| Formula | Space group | System | Theory | Remark | Result | observed |
|---|---|---|---|---|---|---|
| Al6Si5 | R-3c | on the lattice of Al6Ge5 | LMBJ | - | calculated smallest direct gap 0.918 eV | - |
| gamma-tungsten trioxide | - | - | DFT-HSE06 | - | calculated smallest direct gap 2.692 eV | smallest direct gap = 3.5 eV (direct optical gap, photoelectrochemical) |
| Lu2Cu2SrPbS6 | Amm2 | - | r2SCAN+rVV10 | - | calculated smallest direct gap 1.876 eV | - |
| LaBi3Mo4N12 | C2 | - | vdW-DF3-opt2 | - | calculated smallest direct gap 1.194 eV | - |
| InAlPAs | Cm | - | AM05 | - | calculated smallest direct gap 1.072 eV | - |
| C7H11NO4 | P21 | at 2 GPa | HSE06+D3(BJ) | - | calculated smallest direct gap 6.292 eV; hole mass (harmonic mean over directions) 3.361 m_e | - |
| Na2SeO4 | Cmcm | -0.75% uniaxial strain along [010] | HSE06@PBE | - | calculated smallest direct gap 5.672 eV | - |
| GaAl4N5 | I-4 | +1% uniaxial strain along [110] | r2SCAN+D4 | - | calculated smallest direct gap 4.173 eV | - |
| In5GaAlN7 | R3m | - | DFT-r2SCAN | - | calculated smallest direct gap 1.061 eV | - |
| Fr4MgP2 | R-3m | - | DFT-PBEsol | doubtful: the gap is so narrow that the bands may be crossed or inverted | calculated smallest direct gap 0.524 eV | - |
| BeCd2SSe2 | Imm2 | on the lattice of BeZn2SSe2 | sX-LDA | - | calculated smallest direct gap 2.405 eV | - |
| zinc-blende SiGe | F-43m | +2% uniaxial strain along [001], other dimensions held | DFT-HSE06 | - | calculated smallest direct gap 2.278 eV; hole mass (harmonic mean over directions) 0.162 m_e; energy relative to the unstrained cell 4.297 meV/atom; uniaxial stress, positive in tension 2.966 GPa | - |
| NbSeSH | R3m | -4.5% uniaxial strain along [11-20] | HSE06+D3 | - | calculated smallest direct gap 3.010 eV; hole mass (harmonic mean over directions) 0.629 m_e; energy relative to the unstrained cell 24.17 meV/atom; uniaxial stress, positive in tension -11.36 GPa | - |
| Sr2GeF8 | C2/m | - | evGW0@r2SCAN | - | calculated smallest direct gap 10.37 eV | - |
| Pb2H7NS | Cc | - | rVV10 | - | calculated smallest direct gap 1.738 eV | - |
| MgZnO2 | P3m1 | +3% uniaxial strain along [11-20] | LDA+U | - | calculated smallest direct gap 2.360 eV | MgZnO2 (alloy, P63mc): band gap = 4.5 eV (film) |
| GeSiO4 | P-421m | - | HSE06@PBE | - | calculated smallest direct gap 4.958 eV | - |
| C4Cl3CoO4Sn | R3 | - | M11 | - | calculated smallest direct gap 9.876 eV | - |
| SiGe4 | R-3m | -1% biaxial strain in the (11-20) plane | DFT-HSE06 | - | calculated smallest direct gap 0.961 eV | Si0.2Ge0.8 (hexagonal (lonsdaleite, 2H) random alloy, P63/mmc): band gap = 0.57 eV (nanostructure, 4 K, photoluminescence) |
| CH3GeNO | Pnma | at 4 GPa | HSE06+D3 | - | calculated smallest direct gap 6.599 eV | - |
| C17H15NO4 | P1 | - | HSE06+D3(BJ) | - | calculated smallest direct gap 3.558 eV; hole mass (harmonic mean over directions) 3.668 m_e | - |
| chromium diphosphide | P-6m2 | - | DFT-r2SCAN | - | calculated smallest direct gap 0.239 eV | - |
| RbCdCl2Br | P4/mmm | +2% uniaxial strain along [001], other dimensions held | r2SCAN0 | - | calculated smallest direct gap 4.379 eV; energy relative to the unstrained cell 1.705 meV/atom; uniaxial stress, positive in tension 1.078 GPa | - |
| CSe2 | P42/mnm | - | optB88-vdW | - | calculated smallest direct gap 2.117 eV | - |
| arsenic trichloride | R-3 | at 8 GPa | DFT (LDA) | - | calculated smallest direct gap 3.175 eV | - |
| Mg2Ta2O7 | C2/m | -1.5% uniaxial strain along [100] | DD-r2SCANH | - | calculated smallest direct gap 6.958 eV; median energy of the optical transitions 12.03 eV | - |
| wurtzite CdSe | P63mc | - | DFT-HSE06 | - | calculated smallest direct gap 1.536 eV; hole mass (harmonic mean over directions) 0.280 m_e | band gap = 1.7 eV (300 K), hole mass = 0.6 m_e |
| C4H8N2O2Se | P-1 | - | HSE06+D3 | - | calculated smallest direct gap 3.523 eV | - |
| Sr2Bi2O7 | C2/m | - | B1WC | - | calculated smallest direct gap 2.569 eV | - |
| pentacene | P-1 | at 2 GPa | SCAN+rVV10 | - | calculated smallest direct gap 0.321 eV | C22H14 (P-1) at ambient pressure: optical gap = 1.78 eV (10 K, reflectance and transmission) |
| Pb2SnS3 | Pmmn | -0.5% biaxial strain in the (001) plane | DFT-HSE06 | - | calculated smallest direct gap 1.167 eV; energy relative to the unstrained cell 0.584 meV/atom; mean in-plane stress, positive in tension -0.671 GPa | - |
| AgIn3P2Te2 | P-4m2 | - | CAM-B3LYP | - | calculated smallest direct gap 3.298 eV | - |